Calculated properties

compound, space group, case, observed, theory, remark, result
YRuPdSi2, "I-4m2, #119", -, -, SCAN+rVV10, -, DOS near E_F (about ±0.2 eV) 0.394 states/eV per atom
HfFe5, "F-43m, #216", at 5 GPa, -, PBEsol+SOC, -, DOS near E_F (about ±0.2 eV) 0.798 states/eV per atom; largest local spin magnetic moment μ_spin 2.825 μB; highest atom-resolved orbital moment m_L in absolute value 0.065 μB
fct CoPt, -, uniaxially strained by -1.2% along [110], "CoPt (P4/mmm): ordered moment = 1.7 μB (for Co, on a powder)", hybrid DFT (HSE06), -, DOS near E_F (about ±0.2 eV) 0.392 states/eV per atom; spin polarisation in the vicinity of the Fermi level -43.59 %; largest local spin magnetic moment μ_spin 2.357 μB
Sn3Ge2C, "I-4m2, #119", "uniaxial [001] strain of +2%, laterally clamped", -, HSE12s, -, DOS near E_F (about ±0.2 eV) 0.068 states/eV per atom; strain energy 3.563 meV atom⁻¹; uniaxial stress σ (positive in tension) 2.297 GPa
ordered NiGa0.5Al0.5, "P4/mmm, #123", -, -, DFT (r2SCAN), -, DOS near E_F (about ±0.2 eV) 0.418 states/eV per atom; mean Fermi speed 7.095 10⁵ m/s; polarization-averaged intraband plasma energy 7.259 eV; in-plane Drude plasma frequency 7.426 eV; ω_p ∥ c 6.913 eV; ⟨ρλ⟩ (orientational average) 7.304 10⁻¹⁶ Ω m²
CaAuInGa, "C2/m, #12", -, -, MS-B86bl, -, DOS near E_F (about ±0.2 eV) 0.300 states/eV per atom
ordered TiS0.5Se1.5, "Pm, #6", "uniaxial [100] strain of +3%, laterally clamped", -, BEEF-vdW, -, DOS near E_F (about ±0.2 eV) 0.251 states/eV per atom; strain energy 0.340 meV atom⁻¹; uniaxial stress σ (positive in tension) 0.338 GPa
Rh5Sn, "R32, #155", -, -, DFT-PBEsol, -, DOS near E_F (about ±0.2 eV) 1.587 states/eV per atom; G_H 80.05 GPa; isotropic Young's modulus in the Voigt–Reuss–Hill (VRH) scheme 217.0 GPa; stiffness matrix element C11 378.3 GPa; stiffness matrix element C12 189.2 GPa; stiffness matrix element C13 177.5 GPa
In5Ga, "C2/m, #12", -, -, DFT-PBEsol, -, DOS near E_F (about ±0.2 eV) 0.405 states/eV per atom; polarization-averaged intraband plasma energy 9.704 eV; ⟨ρλ⟩ (orientational average) 7.827 10⁻¹⁶ Ω m²
Cu3Te2, "P-3m1, #164", -, -, r2SCAN+D4, -, DOS near E_F (about ±0.2 eV) 0.335 states/eV per atom
PtCu3, Pm-3m, at 3 GPa, -, LDA (VWN), -, DOS near E_F (about ±0.2 eV) 0.489 states/eV per atom
Fe5Rh, C2/m, -, -, DFT-PBEsol, -, DOS near E_F (about ±0.2 eV) 0.880 states/eV per atom; spin polarisation in the vicinity of the Fermi level 14.98 %; G_H 89.63 GPa; isotropic Young's modulus in the Voigt–Reuss–Hill (VRH) scheme 232.6 GPa; largest local spin magnetic moment μ_spin 2.599 μB; polycrystalline Poisson's ratio ν (Hill average) 0.298
ZrTa2TiB4, "Pmm2, #25", -, -, WC, -, DOS near E_F (about ±0.2 eV) 0.383 states/eV per atom
Mn2CoZn, "P4mm, #99", (100)-plane biaxial strain: +0.75%, -, DFT-PBEsol, doubtful, DOS near E_F (about ±0.2 eV) 0.933 states/eV per atom; mean Fermi speed 1.473 10⁵ m/s; spin polarisation in the vicinity of the Fermi level 62.58 %; largest local spin magnetic moment μ_spin 2.244 μB; strain energy 0.693 meV atom⁻¹; mean in-plane stress (negative in compression) 1.292 GPa
In5N4P, "R3m, #160", uniaxially strained by -1.5% along [0001], -, r2SCAN+D4, -, DOS near E_F (about ±0.2 eV) 0.065 states/eV per atom; strain energy 2.256 meV atom⁻¹; uniaxial stress σ (positive in tension) -2.711 GPa
half-Heusler VCoSb, -, at 2.5 GPa, -, DFT-PBEsol, -, DOS near E_F (about ±0.2 eV) 1.243 states/eV per atom; mean Fermi speed 1.158 10⁵ m/s; spin polarisation in the vicinity of the Fermi level 94.12 %; largest local spin magnetic moment μ_spin 1.035 μB
BaPt4In, "F-43m, #216", -, -, HSE12s+SOC, -, DOS near E_F (about ±0.2 eV) 0.284 states/eV per atom
Ti3Mo3Ge2Si, "P-62m, #189", -, -, DFT-PBEsol, -, DOS near E_F (about ±0.2 eV) 0.827 states/eV per atom; G_H 80.49 GPa; isotropic Young's modulus in the Voigt–Reuss–Hill (VRH) scheme 211.3 GPa; stiffness matrix element C11 305.7 GPa; stiffness matrix element C12 155.3 GPa; stiffness matrix element C13 127.1 GPa
Zr2Al, "I4/mmm, #139", -, -, DFT-PBEsol, -, DOS near E_F (about ±0.2 eV) 0.844 states/eV per atom; mean Fermi speed 3.740 10⁵ m/s; polarization-averaged intraband plasma energy 4.667 eV; in-plane Drude plasma frequency 5.019 eV; ω_p ∥ c 3.868 eV; ⟨ρλ⟩ (orientational average) 10.69 10⁻¹⁶ Ω m²
HfNbMo3, "R3m, #160", -, -, LAK, -, DOS near E_F (about ±0.2 eV) 0.653 states/eV per atom
Ti3Si5, "P-62m, #189", -, -, hybrid DFT (HSE06), -, DOS near E_F (about ±0.2 eV) 0.321 states/eV per atom
Ti3Nb3Ir2, "R32, #155", -, -, WC, -, DOS near E_F (about ±0.2 eV) 0.764 states/eV per atom
SnTiSSe3, "P3m1, #156", -, -, optB88-vdW, -, DOS near E_F (about ±0.2 eV) 0.129 states/eV per atom
TiMo, "Cmme, #67", -, -, rSCAN, -, DOS near E_F (about ±0.2 eV) 1.289 states/eV per atom; mean Fermi speed 3.068 10⁵ m/s
AgAu2Al, Cm, -, -, r2SCAN+SOC, -, DOS near E_F (about ±0.2 eV) 0.222 states/eV per atom; mean Fermi speed 9.743 10⁵ m/s
TiNbVW, "F-43m, #216", -, -, DFT-PBEsol, -, DOS near E_F (about ±0.2 eV) 1.631 states/eV per atom; mean Fermi speed 3.917 10⁵ m/s; G_H 50.73 GPa; isotropic Young's modulus in the Voigt–Reuss–Hill (VRH) scheme 140.1 GPa; stiffness matrix element C11 281.4 GPa; stiffness matrix element C12 153.2 GPa
MgZr2Ti, "P4/mmm, #123", -, -, HISS+SOC, -, DOS near E_F (about ±0.2 eV) 0.529 states/eV per atom; mean Fermi speed 3.084 10⁵ m/s
LaScPd2Ga2, P-3m1, -, -, vdW-DF2, -, DOS near E_F (about ±0.2 eV) 0.806 states/eV per atom
Hf2PtPd, "Cmmm, #65", lattice parameters set to Ti2PtPd values, -, DFT-PBEsol, -, DOS near E_F (about ±0.2 eV) 0.674 states/eV per atom; mean Fermi speed 6.190 10⁵ m/s
Pd5AgS, P4/mmm, -, -, r2SCAN+rVV10, doubtful, DOS near E_F (about ±0.2 eV) 0.504 states/eV per atom
SrGa3Al, "I4mm, #107", -, -, OFR2, -, DOS near E_F (about ±0.2 eV) 0.209 states/eV per atom
Mo2PtPd3, "Pmm2, #25", -, -, DFT-PBEsol, -, DOS near E_F (about ±0.2 eV) 0.661 states/eV per atom; polarization-averaged intraband plasma energy 5.522 eV; ⟨ρλ⟩ (orientational average) 8.498 10⁻¹⁶ Ω m²